DFT results

Na2NiPdF6 (space group I4/m) by PBE => volume 13.3 Å³ per atom
hexagonal ScMgSi (space group P-62m) by r2SCAN => volume 19.1 Å³ per atom
rhombohedral Mn2VSe3 (space group R3m) by r2SCAN => volume 19.5 Å³ per atom
BaYCu2O5 (space group P4/mmm) by r2SCAN => volume 12.4 Å³ per atom
tetragonal Mn4Co2Ga2B (space group I4/mmm) by r2SCAN => volume 12.3 Å³ per atom
monoclinic Ba2IrZn3As4 (space group C2/m) by PBE => volume 22.9 Å³ per atom
orthorhombic Ac6CoInGa (space group Immm) by r2SCAN => volume 36.2 Å³ per atom
Ag2WS4 (space group P-42c) by r2SCAN => volume 29.1 Å³ per atom
KZnBi (space group P63/mmc) by HSE06 => volume 34.1 Å³ per atom
cubic YMg3 (space group Pm-3m) by r2SCAN => volume 25.4 Å³ per atom
hexagonal Pt3Ga (space group P6_3/m) by r2SCAN => volume 15.1 Å³ per atom; vs expt.: Pt3Ga (P4/mbm): volume 14.76 Å³/atom (diffraction)
VCr4GaGe2 (space group I4/mcm) by r2SCAN => volume 14.4 Å³ per atom
UO2(OH)2·H2O (space group Pnc2), no spin by r2SCAN+rVV10 => volume 11.3 Å³ per atom
orthorhombic MoMn4B5 (space group Cmcm) by r2SCAN => volume 8.9 Å³ per atom
NaMnInS3 (space group Cmcm) by r2SCAN => volume 22.0 Å³ per atom
tetragonal Sc2NiB6 (space group P4/mbm), spin-unpolarized by PBE => volume 9.5 Å³ per atom
hexagonal AcRhP (space group P6_3/mmc) by r2SCAN+rVV10 => volume 21.9 Å³ per atom
tetragonal FeS (space group P4_2/mnm) by r2SCAN+rVV10 => volume 18.6 Å³ per atom; vs expt.: FeS (P-62c): volume 15.10 Å³/atom (diffraction)
cubic Ba2GaNbO6 (space group Fm-3m) by r2SCANh => volume 13.0 Å³ per atom
tetragonal NbGeSb (space group P4/nmm) by PBE => volume 19.4 Å³ per atom
cubic Fe5Rh3 (space group Im-3m) by r2SCAN => volume 13.1 Å³ per atom
tetragonal Zr2VH6 (space group P4/nmm) by r2SCAN => volume 8.1 Å³ per atom
monoclinic Sr2Ca3Lu4O11 (space group C2/m) by r2SCAN => volume 14.1 Å³ per atom
monoclinic CsAsF4 (space group P2_1) by PBE => volume 22.8 Å³ per atom; vs expt.: volume 21.10 Å³/atom (diffraction)
rhombohedral KClO3 (space group R3m) by PBE => volume 18.3 Å³ per atom; vs expt.: KClO3 (P21/m): volume 17.05 Å³/atom (diffraction)
triclinic LiFeS2 (space group P1) by r2SCAN => volume 19.7 Å³ per atom
monoclinic Li2CuMn3O8 (space group Cm) by r2SCAN => volume 9.6 Å³ per atom
YNi3Pt2 (space group P6/mmm) by r2SCAN => volume 15.3 Å³ per atom
orthorhombic Si3N4 (space group Pbam) by r2SCAN => volume 11.0 Å³ per atom; vs expt.: Si3N4 (P63/m): volume 10.40 Å³/atom (295 K, diffraction)
rhombohedral CsLaTe2 (space group R-3m) by PBE => volume 44.1 Å³ per atom
rhombohedral NaMoO2 (space group R-3m) by PBE => volume 10.6 Å³ per atom
tetragonal Ba2VSi2O8 (space group P4bm) by r2SCAN+U => volume 14.6 Å³ per atom; vs expt.: volume 14.53 Å³/atom (diffraction)